Task: estimate the mBEEF result for Al2La2S (#166).
Answer: average volume per atom 26 A^3/atom

Q: What does rev-vdW-DF2 give for InPt3 (#65)?
A: The average volume per atom is 16 A^3/atom.
In the lab, InPt3 (Pm-3m) shows a volume of 15.86 Å³/atom (diffraction).

Q: What does mBEEF give for Au3Li (#69)?
A: The average volume per atom is 16 A^3/atom.
Experimentally, Au3Li (Pm-3m) has a volume of 15.68 Å³/atom (diffraction).

Q: What does PET-OMat-S (machine-learned potential) give for Sc2IrCu (Fm-3m)?
A: The average volume per atom is 17 A^3/atom.

Task: estimate the GGA-PBEsol result for CdIn4P4Se (R3m).
Answer: average volume per atom 26 A^3/atom

Task: estimate the rev-vdW-DF2 result for GaNSr (#129).
Answer: average volume per atom 19 A^3/atom

Task: estimate the optB86b-vdW result for CaPtSi3 (#107).
Answer: average volume per atom 18 A^3/atom

Q: What does PET-OMat-S (machine-learned potential) give for Cs2HfF6 (P-3m1)?
A: The average volume per atom is 21 A^3/atom.
In experiments on it, the volume is 19.65 Å³/atom (diffraction).